Computed values

We ran DFT (r2SCAN) on Fe1 Ga1 La4 (space group P-1) and found that its total magnetic moment per atom is 0.00 μB per atom.

We ran DFT (r2SCAN) on Cr3 V1 (space group Immm) and found that its interband imaginary permittivity ε″ at 0.5 eV is 18, its interband imaginary permittivity ε″ at 0.75 eV is 7.5, its interband imaginary permittivity ε″ at 1 eV is 8.8, its interband imaginary permittivity ε″ at 1.25 eV is 8.8, its interband imaginary permittivity ε″ at 1.5 eV is 13 and its interband imaginary permittivity ε″ at 2 eV is 32.

When CsCdH (space group Cmcm) is calculated with r²SCAN+rVV10, the L* is 64, the CIE a* is -3, the CIELAB b* (+ yellow, − blue) is 19 and the colour coordinate C* (CIELAB) is 19.

When Ag1 Au2 Mg1 Sr1 (space group I-4m2) is calculated with DFT (r2SCAN), the width of the photon-energy range with hyperbolic dispersion is 0.00 eV and the mean interband ε″ (800–2500 nm) is 36.

We ran DFT (r2SCAN) on LaCrGa5 (space group P4/mmm) and found that its partial DOS of La 5d states at E_F per eV and La atom is 0.26, its partial DOS of La 4f states at E_F per eV and La atom is 0.10, its partial DOS of Cr 3d states at E_F per eV and Cr atom is 0.48, its partial DOS of Ga 4s states at E_F per eV and Ga atom is 0.045 and its partial DOS of Ga 4p states at E_F per eV and Ga atom is 0.23.

We ran DFT (r2SCAN) on Cu1 Ge4 Ir1 La2 (space group Amm2) and found that its interband imaginary permittivity ε″ at 0.5 eV is 60, its interband imaginary permittivity ε″ at 0.75 eV is 53, its interband imaginary permittivity ε″ at 1 eV is 34, its interband imaginary permittivity ε″ at 1.25 eV is 25, its interband imaginary permittivity ε″ at 1.5 eV is 23 and its interband imaginary permittivity ε″ at 2 eV is 15.

We ran r²SCAN+rVV10 on Au(O2)F4 (space group P-1) and found that its gold site moment is -0.05 μ_B and its oxygen site moment is 0.33 μ_B.

When Br6 Na4 Sr1 (space group Cmcm) is calculated with r²SCAN+rVV10, the number of electrons in occupied 4p states per Br atom is 5.8 and the DOS-weighted average of E − E_VBM over occupied Br 4p states is -1.10 eV.

We ran DFT (r2SCAN) on NiPd5Au2 (space group Pbam) and found that its volume magnetization μ_0M is 0.19 T and its spin polarisation P(E_F) is -14 %.

When F2 Pd1 (space group Pbca) is calculated with DFT (r2SCAN), the elastic tensor component C44 is 2.1 GPa, the elastic tensor component C55 is 15.3 GPa and the elastic tensor component C66 is 34.5 GPa.

When YAuAl2 (space group Cmcm) is calculated with DFT (r2SCAN), the interband imaginary permittivity ε″ at 3 eV is 16 and the interband imaginary permittivity ε″ at 5 eV is 7.8.

When Cl9 Mn2 Na1 Tl3 (space group P-3m1) is calculated with r²SCAN+U+rVV10, the manganese site moment is 4.15 μ_B.

We ran r²SCAN+rVV10 on Cl6 Hg1 Na1 Pa1 (space group P-31c) and found that its closest Pa–Cl contact distance is 2.56 Å, its closest Na–Cl contact distance is 2.77 Å and its closest Hg–Cl contact distance is 3.53 Å.

We ran DFT (r2SCAN) on Mg2Pt3Al (space group P-3m1) and found that its mean atomic volume is 15.0 A^3/atom.

When Fe3 Ir1 (space group Immm) is calculated with DFT (r2SCAN), the average Bader volume of Fe is 10.8 Å^3 and the average Bader volume of Ir is 18.2 Å^3.

We ran r²SCAN+rVV10 on C11H12AgBrN2 (space group P-1) and found that its effective mass m_n* for electrons 5° away from the a axis is 2.9 m_e, its m_e* at 4° from the ab-plane normal is 16 m_e and its m_e* at 19° from [1−10] is 22 m_e.

We ran hybrid DFT (HSE06) on Ba2PuTaO6 (space group C2/m) and found that its calculated bandgap energy is 2.56 eV.

We ran r²SCAN+rVV10 shifted to the HSE06 gap on C12H10Cl3NO3S (space group P2_1/m) and found that its direct-transition absorption onset at α = 1 × 10⁴ cm⁻¹ is 4.92 eV, its calculated absorption onset relative to the band gap is 0.11 eV, its direct-transition absorption onset at α = 10 × 10⁴ cm⁻¹ is 5.01 eV, its absorption coefficient at 589 nm from direct transitions is 0.00 per μm and its theoretical maximum power conversion efficiency of a 0.5 μm thick solar cell from direct absorption is 0.0 %.

When O12 Pu1 Tl6 (space group R-3) is calculated with DFT (r2SCAN), the Tl-site V_zz is -29.7 ×10²¹ V/m² and the asymmetry parameter η of the Tl EFG tensor is 0.43.

When Pt4 Zn1 (space group I4/m) is calculated with DFT (r2SCAN), the calculated band-gap energy (incl. SOC) is 0.00 eV.

When Br3 Cl1 H2 Np2 (space group P3m1) is calculated with r²SCAN+rVV10, the total magnetic moment per atom is 0.50 μB per atom.

When B1 Hf2 N1 (space group Cmcm) is calculated with DFT (r2SCAN), the bulk modulus B_0 is 231 GPa.

When ZnSiO3 ilmenite is calculated with DFT (r2SCAN), the mean atomic volume is 9.0 A^3/atom. As measured, ZnSiO3 (C2/c) has a volume of 11.05 Å³/atom (diffraction).

We ran DFT (r2SCAN) on NbAg4Zn5 (space group P4/mmm) and found that its interband imaginary permittivity ε″ at 0.5 eV is 92, its interband imaginary permittivity ε″ at 0.75 eV is 57, its interband imaginary permittivity ε″ at 1 eV is 29, its interband imaginary permittivity ε″ at 1.25 eV is 19, its interband imaginary permittivity ε″ at 1.5 eV is 16 and its interband imaginary permittivity ε″ at 2 eV is 16.